Benchmark for C8H9BrN2O4 (P-1)

Volume: calculated: r2SCAN+rVV10 10.01 Å³/atom | lab: 10.47 Å³/atom (100 K, diffraction)